DFT results

## petzite (Ag3AuTe2)
r²SCAN+rVV10 results
incompressibility: 53 GPa
experimental value: bulk modulus 52 GPa (cubic petzite, powder, high-pressure XRD)

## K2Ba2Fe3Ru5As4P4 [#1]
r²SCAN results
calculated energy band gap: 0.00 eV

## BaPbCr2O5 [P-1]
r²SCAN+U results
net magnetic moment μ: 0.00 Bohr magnetons per atom

## (2-1-11) Co3Ni3C surface [#157]
PBEsol results
surface energy: 2.20 J/m²

## La2NiMnO6 [P21/c]
r²SCAN+U fit to orders, Monte Carlo results
Curie point from a fit to magnetic orderings: 271 K
experimental value: Curie temperature 288 K (roughly, by SQUID magnetometry, on a single crystal)

## In3B4 [#12]
r²SCAN results
D_calc: 5.54 g/cm^3
cohesive energy of the solid: 4.52 eV atom⁻¹
density of states at the Fermi level: 0.17 per eV per atom

## BaSiBi2 [C2/c]
r²SCAN results
ΔHf: -0.38 eV atom⁻¹

## SrCaFeRuO6 [P21]
r²SCAN results
D_calc: 5.47 g/cm^3
cohesive energy of the solid: 5.37 eV atom⁻¹
density of states at the Fermi level: 0.106 per eV per atom

## AlGeTaO6 [#13]
r²SCAN+U results
calculated lowest direct bandgap: 3.33 eV

## bismuth oxide [#164]
r²SCAN results
mean atomic volume: 15.3 A^3/atom
experimental value: Bi2O3 (P-421c): volume 16.88 Å³/atom (diffraction)

## hexagonal yttrium manganite [#185]
r²SCAN results
remark: the magnetic order is undecided
net magnetic moment μ: 0.27 Bohr magnetons per atom
experimental value: YMnO3 (hexagonal, P63cm): saturation moment per atom 0.04 μB (in a saturating field, average per Mn over oxygen-deficient strained film on Al2O3 with coexisting ferromagnetic and antiferromagnetic regions, SQUID magnetometry)

## YWO4 [P21/m]
r²SCAN+U results
mean atomic volume: 13.6 A^3/atom

## Sc2RhO5 [#63]
r²SCAN results
net magnetic moment μ: 0.00 Bohr magnetons per atom

## ScZr2N3I2 [#160]
HSE06 results
calculated lowest direct bandgap: 2.65 eV
calculated band gap with SOC: 1.12 eV

## KNiC13NF4 [#1]
r²SCAN+rVV10 results
remark: the magnetic order is undecided
net magnetic moment μ: 0.11 Bohr magnetons per atom

## ZnNiFeScO5 [#156]
r²SCAN+U results
D_calc: 5.09 g/cm^3
energy relative to competing phases: 98 meV/atom

## CdTeO2F2 [#63]
r²SCAN results
D_calc: 5.55 g/cm^3
energy relative to competing phases: 54 meV/atom
cohesive energy of the solid: 3.52 eV atom⁻¹

## Lu2NiO4 [P-1]
r²SCAN+U results
remark: the magnetic order is undecided
net magnetic moment μ: 0.29 Bohr magnetons per atom

## SrCu4As2 [R-3m], (11-20) surface
r²SCAN results
surface energy: 0.82 J/m²

## MnGa2Si3 [#63]
r²SCAN results
D_calc: 5.36 g/cm^3
energy relative to competing phases: 353 meV/atom
cohesive energy of the solid: 3.58 eV atom⁻¹
density of states at the Fermi level: 0.25 per eV per atom

## CaMoO3 [#63]
r²SCAN+U results
mean atomic volume: 13.1 A^3/atom
experimental value: CaMoO3 (Pnma): volume 11.84 Å³/atom (diffraction)

## K3AsS4 [Pnma], (111) surface
r²SCAN results
surface energy: 0.25 J/m²

## ordered W0.5Mo0.5Fe [#160]
r²SCAN results
D_calc: 12.11 g/cm^3
energy relative to competing phases: 130 meV/atom
cohesive energy of the solid: 5.61 eV atom⁻¹
density of states at the Fermi level: 0.85 per eV per atom

## magnesium metasilicate [#155]
an optimally tuned hybrid (PBE-based) results
calculated energy difference ΔEg between the smallest direct and fundamental band gaps using the optimally tuned (OT) hybrid: 0.18 eV
tuned short-range Fock exchange fraction α: 33.3 %
spatial spread of the Wannier orbital on which the hybrid functional is tuned: 0.81 Å²